{"formula": "cubic SnPt₃", "sg": "Fm3̄m", "xc": "PBEsol", "average volume per atom [Å3/atom]": 16.3, "experimental value": "SnPt3 (Pm-3m): volume = 16.00 Å³/atom (diffraction)"}
{"formula": "trigonal Sn₂Ta₂S₇Se", "sg": "P3m1", "case": "at a pressure of 2 GPa", "xc": "LDA", "average DOS within approximately ±0.4 eV of the Fermi level [states/eV per atom]": 0.285}
{"formula": "VAg8", "sg": "I4/mmm", "case": "on the lattice of VPt8", "xc": "rSCAN", "average DOS within approximately ±0.2 eV of the Fermi level [states/eV per atom]": 0.507, "spin polarization around the Fermi energy [%]": 37.82, "largest single-site spin moment (m_max) [μB]": 2.673}
{"formula": "monoclinic C₇H₆N₂", "sg": "P2₁", "case": "at a pressure of 1.5 GPa", "xc": "HSE06+D3", "longest N–X distance (X = first-shell neighbor) [angstrom]": 1.343, "change in cell volume [%]": -8.948}